zinc blende AlN, (110) surface plane, 12.4 Å thick
functional: DFT-HSE06
computed band gap Eg: 4.0 eV
lab value: bulk AlN (zinc blende, F-43m): band gap 5.34 eV (indirect)

In4AlN2Sb3 in R3m, No. 160, (11-20) surface plane, 4.1 Å thick
functional: r2SCAN+D3(BJ)-ATM
computed band gap Eg: 1.4 eV

SnS, two-dimensional structure
functional: revPBE
computed band gap Eg: 1.6 eV

CaAl2Si2-type BaCd2As2, (10-11) surface plane, 10.4 Å thick
functional: HSE06@PBE
computed band gap Eg: 0.9 eV
lab value: bulk BaCd2As2 (P-3m1): band gap 0.73 eV (powder, photoluminescence)

ordered Sr0.5Ca0.5F2 in P4/mmm, No. 123, (101) surface plane, 12.9 Å thick
functional: PBE0@PBE
computed band gap Eg: 9.2 eV

ordered Cd0.25Zn0.75S0.75Te0.25 in Cm, No. 8
functional: HSE06@PBE
computed band gap Eg: 1.0 eV

ordered Ga0.4Al0.6As0.4Sb0.6 in Cm, No. 8
functional: HSE06@PBE
computed band gap Eg: 1.0 eV

Ru3Os in Imm2
functional: DFT-r2SCAN
computed band gap Eg: 0.0 eV